Computed values

A nanosheet of SnSSe in Cm (1-layer) was studied in HSE06@PBE, where its calculated band gap Eg equals 1.61 eV. Experiment gives SnSSe (alloy, P-3m1) a band gap of 1.59 eV (nanostructure, diffuse reflectance).

Within PW91, a W2MoSi6(001) slab in C222 (t_film = 13.2 Å) is found to have a calculated band gap Eg of 0.00 eV.